Compound  Space group  Theory  Result  observed
tetragonal CrNiKF6  P4mm  r²SCAN+U fit to orders  magnon bandwidth from energy mapping 47 meV; θCW (fit to energies of magnetic configurations) -51 K; spin-wave velocity (total-energy mapping) 8.3 km/s; mean-field T_N from exchange constants fitted to magnetic orderings 156 K  -
orthorhombic Ni2Co3La  Cmmm  r2SCAN  V/N 14.4 Å³/atom  -
triclinic ZrCuF6  P-1  r²SCAN+rVV10  net magnetization 0.00 Bohr magnetons per atom  -
tetragonal InPd5P  P4/mmm  r2SCAN  energy released upon reaction with solid S 0.46 eV atom⁻¹  -
monoclinic AlBeBC2  P2/m  r2SCAN  ρ 3.25 g cm⁻³; formation energy ΔEcp relative to the most competing phases 152 meV atom⁻¹; atomization energy per atom 5.82 eV atom⁻¹  -
monoclinic RuC3O3Cl2  C2/m  r²SCAN+rVV10  lattice energy (E_latt) 131.5 kJ mol⁻¹  -
KLaRu2O6  Imm2  r2SCAN  net magnetization 0.40 Bohr magnetons per atom  -
KBaAs  P4/nmm  DD-RSH-CAM with spin-orbit coupling  calculated bandgap 1.21 eV  -
tetragonal Mn5V4Ta  I4/mmm  r2SCAN  modulus of rigidity 76 GPa; modulus of elasticity in tension 178 GPa  -
hexagonal SnHf4B2Te  P-6m2  r2SCAN  net magnetization 0.00 Bohr magnetons per atom  -
hexagonal Al3LuSe6  P622  HSE06  calculated bandgap 3.67 eV  -
Ba2ZnAs2  Ibam  HSEsol  ΔEf -1.13 eV atom⁻¹  -
4H-BaRuO3  P63/mmc  r2SCAN  ρ 6.97 g cm⁻³; formation energy ΔEcp relative to the most competing phases -29 meV atom⁻¹; atomization energy per atom 5.42 eV atom⁻¹; DOS at the Fermi level 0.33 per eV per atom  -
orthorhombic MnO2H  P212121  r²SCAN+U  ρ 4.41 g cm⁻³; formation energy ΔEcp relative to the most competing phases 27 meV atom⁻¹  MnO2H (manganite (γ), P21/c): density = 4.3 g/cm³
K2NiF4-type Ca2GeO4  I4/mmm  r²SCAN+rVV10  V/N 11.5 Å³/atom  Ca2GeO4 (Pnma): volume = 14.46 Å³/atom (295 K, diffraction)
Mo9P  P4/m  PBE  net magnetization 0.00 Bohr magnetons per atom  -